Calculated properties

NaCl-type BaS by HSEsol → static k value 13.0; vs lab value: static permittivity 11.3
C (Fd-3m) by r²SCAN0 → static k value 5.5; vs lab value: static permittivity 5.7 (cubic)
bismuthinite (Bi₂S₃) (Pnma) by LDA → static k value 69.0; vs lab value: static permittivity 100 (single crystal)
Li2B4O7 (I41cd) by r²SCAN+D3 → static k value 6.9; vs lab value: static permittivity 9.5 (single crystal, (110) cut, <001> propagation SAW substrate)
CdCl2-type CoCl2 (R-3m) by RPBE (remark: it relaxed far from the starting structure) → static k value 6.1
double perovskite Ca₂AlNbO₆ by revPBE+D3 → static k value 24.0; vs lab value: static permittivity 30 (dielectric resonator)
fluorite CdF2 (Fm-3m) by r²SCAN+D3 → static k value 7.7; vs lab value: static permittivity 8 (cubic fluorite, radio-frequency impedance)
cubic SrF2 (Fm-3m) by revPBE → static k value 8.8; vs lab value: static permittivity 6.45 (single crystal, 300 K, at 8.5 GHz)
nickel oxide NiO (Fm3̄m) by PBE+D3 (remark: D3 may have made this false) → static k value 27.0; vs lab value: static permittivity 11.9 (single crystal, 298 K, dielectric measurement)
double perovskite Sr₂YTaO₆ by r²SCAN+rVV10 → static k value 25.1; vs lab value: Sr(Y0.5Ta0.5)O3 (alloy, perovskite): static permittivity 28 (ceramic, microwave frequency)
zinc-blende ZnS by HSE06 → static k value 8.3; vs lab value: static permittivity 8.3 (sphalerite, mineral)
wurtzite AlN by LDA → static k value 8.5; vs lab value: static permittivity 8.8 (at 10 GHz)